Calculated properties

formula & space group & case & method & remark & result & measured \\
\hline
MgB₂GeO₆ & R3̄ & - & DFT-HSE06 & - & calculated band gap 6.67 eV & - \\
Co₄Pd₃Cu & Immm & - & EAM (force field) & without LO-TO splitting & top optical phonon 266 cm-1 & - \\
Rh₂Mg₂Sn & P3̄m1 & - & DFT-r2SCAN & - & density 6.750 g/cm³; mean distance to the nearest neighbour 2.658 Å; lattice constant a 4.450 Å; lattice constant c 5.352 Å; mean distance from the Mg site to its 11 nearest neighbours 2.946 Å & - \\
Fe₂Pd₈Pt & C2/m & - & EAM (force field) & - & bulk modulus 193 GPa & - \\
Zr₂MoSiC₄ & P3m1 & - & MACE-MPA-0 (machine-learned potential) & - & volume 14.2 Å³/atom & - \\
A15 Nb₃Ir & - & (111) biaxial strain, ε = +1.2% & rMS-RPBEl & - & density of states within about 0.2 eV of the Fermi level 0.640 states/eV per atom; energy relative to the unstrained cell 4.680 meV/atom; mean in-plane stress, positive in tension 3.939 GPa & - \\
Sc₅In₄Ge & P4/mmm & - & TM & - & calculated band gap 0.00 eV & - \\
Ti₃Co₃NiPtAl₂ & Cm & - & DFT-r2SCAN & - & shortest distance from Pt to its first shell of neighbours 2.596 Å; longest distance from Pt to its first shell of neighbours 3.019 Å & - \\
Nb₈Ti & I4/mmm & - & DFT-r2SCAN & - & volume 17.9 Å³/atom & - \\
Ni₂Mo₃O₈ & P6₃mc & (0001) biaxial strain, ε = +1% & DFT-r2SCAN & doubtful: this method may have relaxed the cell to another structure than the given one & lattice constant a 5.812 Å; lattice constant c 10.02 Å; density 6.044 g/cm³; mean distance to the nearest neighbour 1.963 Å; shortest distance from O to its first shell of neighbours 1.863 Å; longest distance from O to its first shell of neighbours 2.157 Å & unstrained Ni2Mo3O8 (P63mc): a = 5.747, c = 9.863 Å (15 K, neutron powder diffraction) \\
La₃Ni₂N₆ & I4/mmm & under 1.5 GPa & DFT-PBEsol & doubtful: the average over energy may be far from the value at the Fermi level itself, and can even change the other way & density of states within about 0.4 eV of the Fermi level 0.660 states/eV per atom & - \\
Ti4C3Bi & R-3m & - & DFT-r2SCAN & - & volume 13.1 Å³/atom & - \\